DFT results

Crystal & Symmetry & Case & Method & Remark & Highest zone-center phonon frequency [cm⁻¹] & lab value \\
\hline
Ge1 O8 Sn3 & No. 47 & - & PET-OMAD-S (machine-learned potential) & without LO-TO splitting & 785 & - \\
calcium platinum silver germanide CaPtAgGe$_{2}$ & No. 22 & keeping the SrPtAgGe$_{2}$ lattice & r2SCAN & without LO-TO splitting & 211 & - \\
ZrNbGe2Sb2 & P4mm & -3% biaxial strain in the (001) plane & HSE06 & without LO-TO splitting & 256 & - \\
scheelite-type lead tungstate & No. 88 & starting from the C2/c structure & r2SCAN & without LO-TO splitting & 918 & highest zone-centre phonon 906 cm⁻¹ (scheelite, 300 K, Raman scattering) \\